Simulation summary

| crystal | space group | case | experiment | method | remark | result |
|---|---|---|---|---|---|---|
| LiI | Fm-3m | (110) surface, 8.4 Å film | - | GGA-PBEsol | - | average nearest-neighbor distance 2.756 Å; slab thickness between the outermost nuclei 6.554 Å; smallest interatomic separation 2.726 Å |
| monoclinic ordered Ge0.375Si0.625 | Pm | Si-site P (site 4 of 5), substituted fraction x = 1/20 | - | GGA-PBEsol | - | a 6.745 Å; unit-cell parameter b 3.904 Å; unit-cell edge length c 6.732 Å; mean dopant-site bond length (CN = 4) 2.364 Å; change in average atomic volume -0.671 % |
| rhombohedral ordered In0.8Ga0.2P0.2As0.8 | R3m | - | - | GGA-PBEsol | - | incompressibility 59 GPa |
| hexagonal diamond (C) | - | (0001) surface plane, film thickness: 14.6 Å, termination: H | - | GGA-PBEsol | - | slab thickness between the outermost non-H nuclei 12.97 Å; minimum pair distance r_min (H atoms omitted) 1.526 Å |
| ordered Al0.5In0.25Ga0.25Se | - | neutral vacancy on the Al sublattice (next to 1 In and 3 Se) in a sheet, 32-site supercell, all Δμ = 0 relative to the elemental phases | - | MACE-MPA-0 (machine-learned potential) | - | E_f 1.65 eV |
| tetragonal Ba2CaNBi | P4/mmm | - | - | PBE+D4 | - | maximum zone-centre vibrational frequency of the computational cell 186.5 1/cm |
| B3 ZnO | - | neutral vacancy on the Zn sublattice, supercell size: 32 atoms, chemical potential limit: Zn-rich | - | GGA-PBEsol | - | E_f 5.45 eV |
| orthorhombic GeSe | - | 2D slab, N = 4 layers | GeSe (Pnma): smallest direct gap 1.52 eV (nanostructure, 4 layers, diffuse reflectance) | HSE | - | calculated direct band gap 1.379 eV |
| trigonal TiWC | P3m1 | (11-20) surface plane, d_slab = 7.5 Å | - | LDA | - | DOS within ~0.2 eV of EF 0.822 states/eV per atom |
| Co2HfSi2 | I4/mmm | (100) surface, 7.4 Å film | - | GGA-PBEsol | - | DOS within ~0.2 eV of EF 0.975 states/eV per atom |
| monoclinic YScIn2N4 | Cm | (010) surface plane, d_slab = 5.0 Å | - | GGA-PBE | - | E_vac − EF 4.03 eV |
| FeCoNi | - | (010) slab, ~9 Å thick, indexed on the ordered crystal's axes | - | GGA-PBE | - | E_vac − EF 4.64 eV |
| villiaumite (NaF) | - | (001) surface plane, d_slab = 11.7 Å | - | HSE06@PBE | - | conduction band minimum below the vacuum level 0.94 eV |
| cubic Pt3Hg | Pm-3m | (111) surface plane, d_slab = 11.6 Å | - | r²SCAN | - | average nearest-neighbor distance 2.811 Å; slab thickness between the outermost nuclei 10.07 Å; smallest interatomic separation 2.790 Å |
| rhombohedral InAlSbBi | R3m | neutral Al antisite on the Sb site, supercell size: 28 atoms | - | GGA-PBE | - | calculated electronic gap between occupied and empty levels 0.000 eV |
| Sc3InN4 | Pmmm | Cd substituting for In, 1 in 4 | - | MS2 | - | calculated electronic gap between occupied and empty levels 0.000 eV |
| rhombohedral CsKPtCl3Br3 | R3m | (11-20) surface plane, d_slab = 7.5 Å | - | GGA-PBEsol | - | conduction band minimum below the vacuum level 4.74 eV |
| rhombohedral Al3BAs4 | R3m | neutral As antisite on the B site, 32-site supercell, all Δμ = 0 relative to the elemental phases | - | GGA-PBE | doubtful: it includes the strain energy of another functional's geometry | E_f -0.32 eV |
| rhombohedral ordered Ga0.5Al1.5O3 | R3 | neutral vacancy on the O sublattice (site 1 of 2), 40-site supercell, all Δμ = 0 relative to the elemental phases | - | SevenNet-l3i5 (machine-learned potential) | - | E_f 5.84 eV |
| PtSe2 | - | neutral Pt vacancy in a sheet, 36-atom cell, Se-rich | - | LDA | doubtful: it includes the strain energy of another functional's geometry | E_f 2.75 eV |
| wurtzite BP | P63mc | (10-10) surface, 11.1 Å film | - | RPBE | - | conduction band minimum below the vacuum level 4.30 eV |
| orthorhombic MnS | Cmc21 | S-site As, substituted fraction x = 1/16 | - | HSE | - | calculated max. energy gap near EF 1.963 eV; calculated electronic gap between occupied and empty levels 1.013 eV; total spin magnetic moment of the cell 1 μ_B; largest single-site spin moment (m_max) 4.214 μ_B |
| cubic SrTiO3 | Pm-3m | In substituting for Ti, 25% In | undoped SrTiO3 (perovskite, Pm-3m): band gap 3.25 eV (indirect) | GGA-PBEsol | - | calculated max. energy gap near EF 2.667 eV; calculated electronic gap between occupied and empty levels 0.000 eV |
| Cs4Sn3PbCl12 | Im-3m | - | - | PBE+D3(BJ) | - | reciprocal of the direction-averaged inverse hole effective mass 0.096 m_e |
| InSn | C2/m | (010) surface, 8.5 Å film | - | GGA-PBE | - | E_vac − EF 3.94 eV |
| orthorhombic PdNiGeSi | Pmn21 | Ge-site Ga, substituted fraction x = 1/8 | - | r²SCAN | - | DOS within ~0.4 eV of EF 0.265 states/eV per atom |
| SrCaTi2O6 | I-42m | - | - | r²SCAN | - | a 5.443 Å; unit-cell edge length c 7.842 Å |
| trigonal ordered Zr0.5Ti0.5Br1.5Cl1.5 | P31m | neutral vacancy on the Br sublattice, 24-site supercell, all Δμ = 0 relative to the elemental phases | - | SevenNet-l3i5 (machine-learned potential) | doubtful: it includes the strain energy of another functional's geometry | E_f 2.62 eV |
| cubic Si7C | P-43m | neutral Si antisite on the C site, supercell size: 32 atoms | - | GFN1-xTB (tight binding) | - | DOS within ~0.4 eV of EF 0.157 states/eV per atom |
| monoclinic ordered Na0.5Li0.5AlO2 | C2/m | Na-site Ag, substituted fraction x = 1/4 | - | SevenNet-l3i5 (machine-learned potential) | - | substitution energy E_sub 3.62 eV |
| CaAl2PbSi | P3m1 | (11-20) surface, 6.5 Å film | - | GGA-PBEsol | - | valence band maximum below the vacuum level 3.98 eV |
| wurtzite ZnTe | P63mc | neutral vacancy on the Te sublattice, supercell size: 36 atoms, chemical potential limit: Zn-rich | - | GGA-PBEsol | - | E_f 2.34 eV |